Computed values

At the DFT-r2SCAN level, hexagonal ZrO (P-62m) (at 20 GPa) shows a ΔV/V$_0$ of -7.725 %.
According to DFT-r2SCAN, K$_2$BaCd$_2$Te$_4$ (potassium barium cadmium telluride) (C2/m) (remark: doubtful) has a m$_h$* (harmonic average over directions) of 0.672 m_e.
According to DFT-HSE06, BaLi$_2$SSe$_2$SnTe (Cm) has a density ρ of 4.343 g/cm^3, a mean NN distance of 2.583 angstrom, an a-axis length of 8.824 angstrom, a lattice parameter b of 9.937 angstrom, a lattice parameter c of 6.655 angstrom and an angle β between the conventional lattice vectors a and c of 129.7 degrees.
According to DFT (LDA), intermetallic CoNi$_2$Al (P4/mmm) has a density of electronic states g(E) within roughly 0.2 eV on either side of the Fermi level of 1.123 states/eV per atom, an average Fermi velocity of 2.187 10⁵ m/s, a spin polarisation near the Fermi level of -46.48 %, a max. atomic spin moment m$_s$ of 0.988 Bohr magnetons, a magneto-crystalline anisotropy energy per atom (positive values indicate an easy axis) of 0.093 meV atom⁻¹ and a volumetric magnetocrystalline anisotropy K$_{mc}$ (positive for easy axis, negative for easy plane) of 1.417 MJ/m³.
At the DFT-r2SCAN level, BrGaO$_3$Sr$_2$ (P4/nmm) (at 9 gigapascals) shows an a-axis length of 3.832 angstrom, a lattice parameter c of 14.36 angstrom, a density ρ of 5.873 g/cm^3, a mean NN distance of 2.213 angstrom and a mean distance between the Sr site and its first-shell neighbors of 2.624 angstrom.
At the DFT-r2SCAN level, Rb2K2Zn2SiGe (Cm) (Cm order with 50% unlike pairs) shows a mean atomic volume of 32.6 Å3/atom.
According to DFT-PBEsol, Ag$_2$Bi$_2$CuFeO$_8$ (P$\bar{4}$) has a total magnetic moment per atom of 0.23 μB per atom.
According to DFT-PBEsol, CsNbO$_3$ (caesium niobate) (P4mm) has a frequency of the lowest Γ-point optical mode (negative values denote imaginary frequencies) of 88.65 cm⁻¹, an average high-frequency dielectric constant of 4.315, a zero-frequency electronic refractive index (directional average) of 2.077 and a birefringence Δn (n$_e$ − n$_o$) of -0.297.
According to OFR2, C$_2$NNb$_3$ (Immm) has a density of electronic states g(E) within roughly 0.2 eV on either side of the Fermi level of 0.385 states/eV per atom.
According to DFT-r2SCAN, CsKRhF6 (P3m1) has an a-axis length of 6.002 angstrom, a density ρ of 4.251 g/cm^3, a mean NN distance of 2.157 angstrom, a shortest Rh–X distance (X in the first shell) of 1.923 angstrom and a longest center-to-vertex distance in the Rh coordination polyhedron of 1.932 angstrom.
At the DFT-HSE06 level, Rb<sub>2</sub>KI<sub>3</sub>Br<sub>6</sub> (C2/m) shows an average of the 14 shortest interatomic distances from the K site of 3.997 angstrom.
At the DFT-HSE06 level, RaSr$_2$PdO$_5$ (radium strontium palladium oxide) (Immm) (+1.6% uniaxial strain parallel to [010]) (remark: doubtful) shows a calculated band gap of 1.11 eV.
According to rigid-ion Morse (force field), cassiterite (stannic oxide) (+0.8% uniaxial strain parallel to [110]) has a mean atomic volume of 12.0 Å3/atom. As measured, unstrained SnO2 (P42/mnm) has a volume of 11.91 Å³/atom (diffraction).
At the HSE06+D3 level, C$_{13}$H$_{12}$Cl$_2$N$_2$OZn (P$\bar{1}$) (at 2 gigapascals) shows an electron effective mass m* of 4.59 m_e.
At the DFT-r2SCAN level, an isolated sheet of B$_3$GaN$_2$P$_2$ (+1% in-plane uniaxial strain perpendicular to the shortest lattice vector) shows an energy relative to the unstrained structure of 1.185 meV atom⁻¹ and a 2D uniaxial stress σ (positive in tension) of 1.991 N/m.
At the PET-OMat-S (machine-learned potential) level, intermetallic Cu$_4$ZnGa$_3$ (R$\bar{3}$m) shows an elastic stiffness coefficient c$_{11}$ of 124.1 GPa, an elastic stiffness coefficient c$_{12}$ of 91.77 GPa, an elastic stiffness coefficient c$_{13}$ of 75.38 GPa, an elastic stiffness coefficient c$_{33}$ of 141.3 GPa and an elastic stiffness coefficient c$_{44}$ of 2.14 GPa.
According to DFT-r2SCAN, intermetallic YNiCuZn (R3m) (+1% uniaxial strain parallel to [11$\bar{2}$0]) has a density of electronic states g(E) within roughly 0.2 eV on either side of the Fermi level of 0.541 states/eV per atom, an average Fermi velocity of 5.421 10⁵ m/s, an energy relative to the unstrained structure of 0.599 meV atom⁻¹ and an applied uniaxial stress (σ > 0 for tension) of 1.159 GPa.
According to DFT-r2SCAN, intermetallic TaAgCu (P4/nmm) (-1.5% strain along [100], no Poisson relaxation) has a density of electronic states g(E) within roughly 0.2 eV on either side of the Fermi level of 0.383 states/eV per atom, an energy relative to the unstrained structure of 3.265 meV atom⁻¹ and an applied uniaxial stress (σ > 0 for tension) of -4.364 GPa.
According to r2SCAN+D3(BJ), BiI (bismuth(I) iodide) (F$\bar{4}$3m) has a mean atomic volume of 51.7 Å3/atom. As measured, BiI (C2/m) has a volume of 39.78 Å³/atom (diffraction).
According to HSE06+D3, Al$_2$Se$_4$Te (C2/m) has a calculated direct band gap of 2.335 eV and a m$_h$* (harmonic average over directions) of 0.716 m_e.
At the DFT-PBEsol level, intermetallic Ag$_3$Al$_5$ (Cm) (+1% isotropic strain within the (001) plane) shows a density of electronic states g(E) within roughly 0.2 eV on either side of the Fermi level of 0.271 states/eV per atom, an energy relative to the unstrained structure of 1.648 meV atom⁻¹ and an average in-plane stress (σ$_{xx}$ + σ$_{yy}$)/2 (tensile > 0) of 1.567 GPa.
At the DFT-r2SCAN level, Y2Bi4O9 (C2/m) shows a density ρ of 8.266 g/cm^3, a mean NN distance of 2.221 angstrom, an a-axis length of 17.97 angstrom, a lattice parameter b of 3.886 angstrom, a lattice parameter c of 6.743 angstrom and an angle β between the conventional lattice vectors a and c of 98.91 degrees.
At the DFT-PBEsol level, intermetallic SrMg$_2$La (Fm$\bar{3}$m) shows a density of electronic states g(E) within roughly 0.2 eV on either side of the Fermi level of 1.086 states/eV per atom, an average Fermi velocity of 2.994 10⁵ m/s, an arithmetic mean of the Voigt and Reuss shear moduli of 17.94 GPa, a modulus of elasticity (Hill average) of 44.55 GPa, an elastic stiffness coefficient c$_{11}$ of 40.28 GPa and an elastic stiffness coefficient c$_{12}$ of 22.98 GPa.
At the PET-OMat-S+D3(BJ) (machine-learned potential) level, C$_2$H$_6$Hg (P2$_1$/c) (at 0.5 gigapascals) shows a mean atomic volume of 10.2 Å3/atom.